crystal	symmetry	case	experiment	theory	remark	result
rhombohedral Cd₂Zn₃Se₂Te₃	No. 160	-	-	PET-OMAD-S (machine-learned potential)	-	lowest optical phonon at the zone centre (negative if imaginary) 25.84 cm⁻¹
trigonal tin nitride	No. 159	-	Sn3N4 (γ, spinel, Fd-3m): bulk modulus = 149 GPa (equation of state)	PET-OMat-S (machine-learned potential)	-	bulk modulus 116 GPa
orthorhombic Sn₅C₃Ge₂	No. 44	-	-	PET-OMat-S (machine-learned potential)	-	bulk modulus 75 GPa
orthorhombic BaSrZr₂O₆	No. 25	-	-	DFT (LDA)	-	volume 14 Å³/atom
orthorhombic SrBiO₂I	No. 63	+0.5% biaxial strain in the (010) plane	unstrained SrBiO2I (Cmcm): volume = 22.80 Å³/atom (diffraction)	SevenNet-0 (machine-learned potential)	-	volume 24 Å³/atom
Mo4S7Se	Cm	+1.5% uniaxial strain along [010]	-	GFN1-xTB (tight binding)	doubtful: it relaxed to a cell whose proportions differ from the given one's by over 8%	calculated band gap 0.8 eV
monoclinic RbCuNiF₆	No. 15	-	-	DFT (r2SCAN)	-	net moment 0.0 μB/atom
GaSe	-	sheet, -0.8% biaxial strain in its plane	-	DFT (PBE)	-	electron affinity 3.9 eV
hcp silver	-	-	-	DFT (PBEsol)	-	density of states within about 0.2 eV of the Fermi level 0.288 states/eV per atom; mean Fermi velocity 13.00 10⁵ m/s
monoclinic GaAl₃N₂P₂	No. 6	-	-	DFT (LDA)	-	calculated band gap 0.6 eV
zinc-blende iron mononitride	No. 216	-1.2% biaxial strain in the (001) plane	-	DFT (PBE)	-	density of states within about 0.2 eV of the Fermi level 0.667 states/eV per atom; mean Fermi velocity 3.543 10⁵ m/s; energy relative to the unstrained cell 1.988 meV/atom; mean in-plane stress, positive in tension -2.564 GPa
monoclinic In₈P₃As₅	No. 6	-1% biaxial strain in the (001) plane	-	GFN1-xTB (tight binding)	-	energy relative to the unstrained cell 1.595 meV/atom; mean in-plane stress, positive in tension -0.938 GPa
hexagonal HfAl	No. 187	-	-	DFT (PBEsol)	-	density of states within about 0.2 eV of the Fermi level 1.092 states/eV per atom; mean Fermi velocity 3.743 10⁵ m/s
demicheleite-(Br) (bismuth sulfobromide)	-	+2% biaxial strain in the (010) plane, other dimensions held	-	r2SCAN+D4	doubtful	hole mass (harmonic mean over directions) 1.398 m_e
trigonal WMoS₂Se₂	No. 156	-	-	GFN1-xTB (tight binding)	without LO-TO splitting	top optical phonon 419 cm-1
hexagonal WZrS₂Te₂	No. 187	-	-	DFT (PBE)	doubtful: it includes the strain energy of another functional's geometry	energy of formation -0.7 eV/atom
orthorhombic SnGeSi₂O₈	No. 44	+0.5% uniaxial strain along [010]	-	PET-MAD-S 1.6 (machine-learned potential)	-	volume 9 Å³/atom
HfZrGeSiO8	I-4	+2.25% uniaxial strain along [100], other dimensions held	-	PET-MAD-S 1.6+D3(BJ) (machine-learned potential)	-	energy relative to the unstrained cell 6.671 meV/atom; uniaxial stress, positive in tension 9.360 GPa
monoclinic Ti₃NbO₈	No. 10	-3% biaxial strain in the (100) plane	-	SevenNet-l3i5 (machine-learned potential)	-	volume 11 Å³/atom
trigonal RuPdNiSi₆	No. 156	-	-	DFT (r2SCAN)	-	density of states within about 0.2 eV of the Fermi level 0.225 states/eV per atom
orthorhombic molybdenum(VI) oxide	No. 40	-	-	PBE+D3(BJ)	doubtful	hole mass (harmonic mean over directions) 2.887 m_e
molybdenum disulphide	-	two-dimensional (2D) nanosheet, +1.6% uniaxial strain in its plane, at right angles to a shortest lattice vector	-	HSE06@PBE	-	calculated band gap 2.3 eV
B2 ruthenium aluminide	-	-2.4% biaxial strain in the (001) plane	unstrained RuAl (Pm-3m): volume = 13.39 Å³/atom (diffraction)	MACE-MPA-0 (machine-learned potential)	-	volume 13 Å³/atom
Mo2PtAg	Pmm2	-1.2% uniaxial strain along [010]	-	revPBE	-	density of states within about 0.2 eV of the Fermi level 0.556 states/eV per atom